| Compound | Space group | System | Method | Remark | Result | lab value |
|---|---|---|---|---|---|---|
| Sr4NiPtCu2P4 | #44 | - | DFT-HSE06 | doubtful | average DOS within approximately ±0.4 eV of the Fermi level 0.193 states/eV per atom | - |
| LaY5Sc2O12 | P1 | - | DFT-PBEsol | - | me* 0.59 m₀ | - |
| AuAg4In3 | P-6m2 | - | DFT-HSE06 | doubtful | average DOS within approximately ±0.2 eV of the Fermi level 0.350 states/eV per atom | - |
| CaZnGa2Al | #119 | - | HISS | - | average DOS within approximately ±0.2 eV of the Fermi level 0.162 states/eV per atom; Hill-averaged shear modulus GH 57.12 GPa; Young's modulus (Voigt–Reuss–Hill average) 133.2 GPa; elastic stiffness constant C11 138.8 GPa; elastic stiffness constant C12 23.70 GPa; elastic stiffness constant C13 26.05 GPa | - |
| Sc3RbCu2O6 | #12 | - | DFT (LDA) | doubtful | reciprocal of the direction-averaged inverse hole effective mass 2.208 m₀ | - |
| Sn3S2Se2Te2 | #156 | - | rVV10 | without LO-TO splitting | maximum zone-center phonon frequency (no LO-TO splitting) 266 cm^-1 | - |
| TiOs2Ge | #225 | - | RPA@r²SCAN | - | formation enthalpy -0.38 eV per atom | - |
| InAl3Sb4 | Pmm2 | +1.6% uniaxial strain along [100], other dimensions held | DFT-PBEsol | - | minimum optical phonon frequency ω_min at the Γ point (imaginary modes negative) 44.84 cm^-1 | - |
| V3Ge2Sn | #44 | - | DFT-HSE06 | doubtful | largest local spin magnetic moment μ_spin 2.497 μB | - |
| K2Ba2BiSb | #115 | - | DFT-r2SCAN | - | V/N 47.8 Å³/atom | - |
| VTiSiGe3 | #5 | - | DFT-r2SCAN | - | V/N 14.6 Å³/atom | - |
| Ti2MoRuN2 | #44 | - | DFT-PBEsol | doubtful: it relaxed to a cell whose proportions differ from the given one's by over 8% | average DOS within approximately ±0.4 eV of the Fermi level 0.604 states/eV per atom | - |
| Mg3ScS4 | #65 | - | DFT-PBEsol | - | EPC constant λ 0.206; electron mean free path at room temperature 8.307 nm | - |
| BaAu2SnO2Se2 | #5 | - | DFT-HSE06 | without LO-TO splitting | maximum zone-center phonon frequency (no LO-TO splitting) 602 cm^-1 | - |
| Sn6SiS6O2 | Imm2 | - | r²SCAN+rVV10 | doubtful: the cell and its end members may not have kept one structure | Sn6SiO8–Sn6SiS8 mixing energy (F-43m endmembers as reference) -15.72 meV per atom | - |
| A15 V3Ge | #223 | - | TM | - | average DOS within approximately ±0.2 eV of the Fermi level 1.491 states/eV per atom | - |
| TiAlTa2C4 | #10 | - | vdW-DF2 | - | calculated energy gap 0.00 eV | - |
| InGa3P2Sb2 | #160 | - | PET-OMat-S (machine-learned potential) | - | Hill-averaged shear modulus GH 26.17 GPa; Young's modulus (Voigt–Reuss–Hill average) 66.71 GPa; elastic stiffness constant C11 81.15 GPa; elastic stiffness constant C12 29.09 GPa; elastic stiffness constant C13 29.46 GPa; elastic stiffness constant C33 109.0 GPa | - |
| NaTaF6 | #225 | - | MS-B86bl | - | formation enthalpy -3.09 eV per atom | - |
| AuAg3In2 | Amm2 | - | N12 | - | formation enthalpy -0.08 eV per atom | - |
| Mn3BiI3 | #6 | on the lattice of Zn3BiI3 | DFT-r2SCAN | - | net magnetic moment μ 2.13 μB/atom | - |
| SiP | R3m | - | HSE12s | - | calculated minimum direct energy gap 2.660 eV | SiP (Cmc21): band gap 1.71 eV |
| Si3Te4 | R-3m | on the lattice of Ge3Te4 | optB86b-vdW | doubtful | average DOS within approximately ±0.2 eV of the Fermi level 0.526 states/eV per atom | - |
| Ca2PdAu | #225 | - | DFT-PBEsol | - | intrinsic resistivity at 300 K 11.9 micro-ohm cm | - |